Computed values

tetragonal Ni₆In₂N [P4/mmm], neutral H interstitial, 36-atom cell, from the pure elements by PET-MAD-S 1.6 (machine-learned potential) → ΔEf -0.3 eV
trigonal Ti₅NbC₂N₄ [P3m1], neutral Nb-on-Ti antisite defect (site 4 of 5), 48-atom cell by TM (remark: doubtful: the cells may differ in a second way, such as a distortion that only some of them made, so their differences needn't come from the stated change) → N(E) within ~0.4 eV of EF 0.328 states/eV per atom
orthorhombic Ti₃IrO [Cmcm] by HSE06 hybrid DFT → calculated band gap Eg 0.0 eV
monoclinic nickel metasilicate (NiSiO₃) [C2/c], (001)-oriented surface, 9.7 Å film by optB88-vdW → net magnetic moment μ 0.4 μ_B/atom
orthorhombic ordered Hf₀.₅Zr₁.₅N₂O [Amm2] by mTASK (remark: doubtful) → electron effective mass m* 0.35 m_0
cubic MgZrPdZn [F-43m], (110)-oriented surface, 18.3 Å film by r2SCAN meta-GGA → calculated band gap Eg 0.0 eV
monoclinic lanthanum disilicate (La₂Si₂O₇) [C2/m] by DFT (PBEsol) → static dielectric constant ε0 11
CaTiF5 [C2/c] by LDA+U → largest atomic spin magnetic moment 0.922 μ_B
tetragonal SrTaNO₂ [I4cm], C-on-N substitution, 1 in 8 by MACE-MPA-0 (machine-learned potential) → substitutional energy 3.0 eV
tetragonal ScPd₅Sb [P4/mmm] by r2SCAN meta-GGA → unit-cell edge length a 4.053 angstrom, c 7.324 angstrom
tetragonal perovskite strontium hafnate by DFT-LDA → calculated maximum gap around the Fermi energy 3.958 eV, calculated E_LUMO − E_HOMO 3.958 eV; vs observed: SrHfO3 (cubic perovskite, Pm-3m): band gap = 6.1 eV
Hg5ZnS3Se3 [P3m1], P substituting for S (site 3 of 3), 1 in 9 by r2SCAN meta-GGA → unit-cell edge length a 4.200 angstrom, c 20.87 angstrom, average nearest-neighbor distance at the 4-coordinate dopant site 2.412 angstrom, atomic volume change ΔΩ/Ω0 -0.172 %
tetragonal ordered Mg₀.₅Zn₀.₅Hf₀.₅Zr₀.₅ [P4mm], (110)-oriented surface, 10.9 Å film by HISS+SOC (remark: doubtful: it includes the strain energy of another functional's geometry) → surface energy σ 1.6 J/m2
monoclinic NiN₂S₂ [C2/m], neutral vacancy on the Ni sublattice, 35-atom cell, from the pure elements by PET-OMat-S (machine-learned potential) (remark: doubtful: it includes the strain energy of another functional's geometry) → ΔEf 2.6 eV
NbAsSe5, Ti substituting for Nb in a sheet, 1 in 4 by HSE12s → N(E) within ~0.4 eV of EF 0.273 states/eV per atom
ZrTi3C2Se2 [P3m1], neutral Se-on-Ti antisite (site 1 of 3), 32-atom cell, from the pure elements by OFR2 (remark: doubtful: it includes the strain energy of another functional's geometry) → ΔEf 5.6 eV
rhombohedral Ta₇Mo [R-3m], neutral Ta-on-Mo antisite defect, 32-atom cell by DFT (PBEsol) → N(E) within ~0.4 eV of EF 1.155 states/eV per atom
monoclinic AsP [P2/m], 2D slab, 1 layer by HSE06+D3(BJ) → calculated lowest direct band-gap energy E_dir 2.623 eV; vs observed: bulk P0.5As0.5 (alloy, Cmce): band gap = 0.26 eV (absorption edge from polarised infrared reflection)
hexagonal HfAgZn [P-6m2], (11-20)-oriented surface, 11.3 Å film by DFT-LDA → N(E) within ~0.2 eV of EF 0.855 states/eV per atom
post-perovskite magnesium metagermanate, Be-on-Mg substitution, 1 in 6 by DFT (PBEsol) → calculated maximum gap around the Fermi energy 2.732 eV, calculated E_LUMO − E_HOMO 2.732 eV; vs observed: undoped MgGeO3 (Pbca): optical gap = 5.68 eV (polycrystal, 295 K, diffuse reflectance)
Ga4TeS3 [P3m1], neutral Te-on-Ga antisite (site 4 of 4), 32-atom cell by r²SCAN+D3(BJ) → average outward breathing displacement of the defect's nearest neighbours 0.340 angstrom, maximum host-atom displacement 0.343 angstrom
cubic Rh₃Sn [Pm-3m], In-on-Sn substitution, 1 in 8 by DFT (PBEsol) → substitutional energy 0.6 eV
chalcopyrite zinc tin phosphide, Mo-on-Zn substitution, 1 in 8 by r2SCAN meta-GGA → calculated E_LUMO − E_HOMO 0.144 eV
Ti4WMn5 [P4/mmm], (101) surface, 11.6 Å film by MACE-MPA-0 (machine-learned potential) → surface energy σ 2.6 J/m2